compound, symmetry, system, functional, remark, mean atomic volume [Å3/atom], measured
ZnMnPI, "P3m1, trigonal", -, DFT (PBE), not the ground state, 23.5, -
Mo3NbSSe7, "P3m1, trigonal", -, GFN1-xTB (tight binding), -, 19.1, -
Al3InP4, "Pm, monoclinic", -, GFN1-xTB (tight binding), -, 22.7, -
CdPbS2, "P3m1, trigonal", -, DFT (PBEsol), -, 29.1, -
Cu5In3O4, "Cm, monoclinic", under 4.5 GPa, r2SCAN meta-GGA, -, 15.0, -
PdPtMn2, "Pmmm, orthorhombic", -, MACE-MPA-0 (machine-learned potential), not the ground state, 15.1, -
Ti2WHfO8, "P-4m2, tetragonal", +3% equibiaxial strain in (110), DFT (PBE), -, 12.9, -
TiO2(B), -, +0.75% equibiaxial strain in (100), rigid-ion Morse (force field), doubtful: it relaxed to a cell whose proportions differ from the given one's by over 8%, 12.3, unstrained TiO2 (P42/mnm): volume 10.39 Å³/atom (diffraction)
ZrTaN2, "P4/mmm, tetragonal", -, DFT (PBEsol), -, 11.0, -
In2NiO4 spinel, -, -, DFT (PBEsol), -, 12.6, -
NiPdMnFe, "Pmmm, orthorhombic", -, DFT (PBE), -, 13.1, -
hexagonal NiMg2, -, +1.2% equibiaxial strain in (11-20), PET-OMat-S (machine-learned potential), -, 17.2, unstrained NiMg2 (P6222): volume 17.25 Å³/atom (diffraction)
TiAl2SrO6, "R32, rhombohedral", -, r2SCAN meta-GGA, -, 10.1, -
Ta2NbCo9, P-3m1, -, DFT (PBEsol), -, 11.5, -
LiMg7, "P-6m2, hexagonal", -, MEAM (force field), -, 22.8, -
PbBi, C2/m, +1% uniaxial strain along [100], DFT (PBE), -, 35.0, -
PtRuW2, "Pmm2, orthorhombic", -, DFT (PBEsol), -, 14.8, -
Zn2SSe, "P-4m2, tetragonal", +3% equibiaxial strain in (001), PET-OMat-S (machine-learned potential), -, 22.4, -
BaSrHf2O6, P4/mmm, -2% biaxial strain in the (001) plane, DFT (PBE), -, 14.2, -
Al2PAs, "P3m1, trigonal", -, DFT-LDA, -, 21.2, -
SnP, "P-3m1, trigonal", -, DFT (PBEsol), -, 24.7, -
HfNiGe2Si2, C2, at 5 GPa, DFT (PBEsol), -, 14.6, -
B2 YAu, Pm-3m, -, PET-OMat-S (machine-learned potential), -, 23.4, volume 22.54 Å³/atom (diffraction)
NiPtCo, "P3m1, trigonal", -, EAM (force field), -, 12.2, -
PbCsBr2I, "P4/mmm, tetragonal", -, PET-MAD-S 1.6 (machine-learned potential), -, 44.8, -
Ga5AlNSb5, Cm, -, DFT (PBE), -, 26.5, -
CaBe2Ge2-type Pt2SrAs2, -, -, DFT (PBEsol), -, 19.6, -
Al2NiRh, "C2/m, monoclinic", -, DFT (PBEsol), -, 13.0, -
CdTe, P63mc, -, DFT-LDA, -, 33.2, CdTe (F-43m): volume 34.01 Å³/atom (diffraction)
Ga3Pb3Ca2, "P-4m2, tetragonal", -, DFT (PBEsol), -, 24.2, -
GaInO3, "I4/mcm, tetragonal", under 9 GPa, DFT (PBEsol), -, 10.3, GaInO3 (P63/mmc) at ambient pressure: volume 11.42 Å³/atom (diffraction)
MgCdF4, "Cmmm, orthorhombic", -, DFT (PBEsol), -, 13.1, -